We ran GGA-PBEsol on TlAgSe (space group P4/mmm) (at 15 GPa) and found that its volume per atom is 22.3 A^3/atom. Experiment gives TlAgSe (Pnma) at ambient pressure a volume of 25.11 Å³/atom (diffraction). We ran rev-vdW-DF2 on InBN2 (space group #187) and found that its volume per atom is 16.9 A^3/atom.